Calculated properties

| Formula | Space group | experimental value | Functional | Result |
|---|---|---|---|---|
| Ba4PtAg2 | C2/m, No. 12 | - | SG4 | average DOS within approximately ±0.2 eV of the Fermi level 0.600 states/eV per atom |
| NpSe | Fm-3m | ordered moment 1.3 μB (for Np) | DFT (LDA) | average DOS within approximately ±0.2 eV of the Fermi level 3.911 states/eV per atom; mean Fermi velocity ⟨vF⟩ 0.925 10⁵ m/s; spin polarization near the Fermi level 82.67 %; maximum atom-resolved spin moment 3.755 μ_B |